Calculated properties

Crystal & Symmetry & Case & Functional & V/N [Å³/atom] & measured \\
\hline
ZnBe2N2 & P-3m1 & - & HSE06 & 8.3 & - \\
IrSbTe & Pca21 & - & r2SCAN+rVV10 & 22.1 & - \\
NaIrGe$_{4}$ & I4/mcm & without spin polarization & r²SCAN & 20.3 & - \\
AuIrF$_{8}$ & C2 & - & r²SCAN & 15.0 & - \\
Y$_{2}$CrO$_{4}$ & I4/mmm & - & r2SCAN+U & 12.7 & - \\
CsMg$_{4}$P$_{3}$ & P4/mmm & - & HSEsol & 24.5 & - \\
CdSO4 & I41/a & - & r²SCAN & 11.2 & CdSO4 (Pmn21): volume 12.12 Å³/atom (diffraction) \\
Mg$_{2}$Ru$_{5}$Sn$_{3}$ & P6$_{3}$/mmc & - & r²SCAN & 16.3 & - \\
SrSiP2 & I-42d & - & r2SCANh & 22.9 & - \\
Chevrel-phase CuMo$_{6}$S$_{8}$ & - & - & r²SCAN & 18.0 & - \\
HfBeBi & R$\bar{3}$m & - & r²SCAN & 21.6 & - \\
beta-NaAlO$_{2}$ & - & - & r2SCANh & 12.2 & - \\
Nb$_{2}$Os$_{5}$SnB$_{2}$ & P4/mbm & - & GGA-PBE & 13.9 & - \\
Ti4Nb2HgSb & Pmmm & - & r²SCAN & 17.8 & - \\
EuPO$_{3}$ & P$\bar{3}$m1 & - & r2SCAN+rVV10 & 13.7 & - \\
CaEuZr$_{2}$O$_{6}$ & Pmn2$_{1}$ & - & r²SCAN & 13.3 & - \\
Ba$_{2}$Ag$_{9}$Al$_{6}$Ge$_{2}$ & R$\bar{3}$m & - & r²SCAN & 19.8 & - \\
BaSn2 & P63mc & - & r²SCAN & 37.8 & BaSn2 (P-3m1): volume 34.65 Å³/atom (293 K, diffraction) \\
Rb$_{2}$Pt$_{3}$S$_{4}$ & Fddd & - & r²SCAN & 25.4 & Rb2Pt3S4 (Fmmm): volume 25.59 Å³/atom (diffraction) \\
VP$_{2}$O$_{7}$ & Ama2 & - & GGA-PBE & 10.4 & VP2O7 (P21): volume 12.38 Å³/atom (diffraction) \\
BaNiO2 & Cmcm, #63 & - & PBE+U & 16.2 & volume 15.58 Å³/atom (diffraction) \\
ordered Rb$_{0.5}$K$_{0.5}$O & Imm2 & - & r²SCAN & 20.6 & - \\
Cs3RbBr4 & Pm-3m & - & HSEsol & 45.3 & - \\
YAsO$_{3}$ & Pnma & - & r²SCAN & 13.8 & - \\
BiSc$_{4}$O$_{4}$Br & Imma & - & r²SCAN & 16.3 & - \\
Ca$_{2}$Ir$_{2}$Ge & Immm & - & GGA-PBE & 20.8 & - \\
Y$_{2}$TiB$_{4}$N & P6$_{3}$/mmc & - & r²SCAN & 11.2 & - \\
KYBe4N4 & I4/mcm, #140 & - & r2SCAN+rVV10 & 11.6 & - \\
SmTl & P4/mmm & - & GGA-PBE & 28.7 & volume 27.63 Å³/atom (diffraction) \\
Ba$_{3}$Al$_{2}$Si$_{4}$ & P$\bar{3}$m1 & - & r²SCAN & 27.1 & - \\
SrLu$_{2}$O$_{4}$ & Cmcm & - & GGA-PBE & 14.4 & - \\
Dy$_{2}$CI$_{2}$ & P$\bar{3}$m1 & - & GGA-PBE & 29.8 & - \\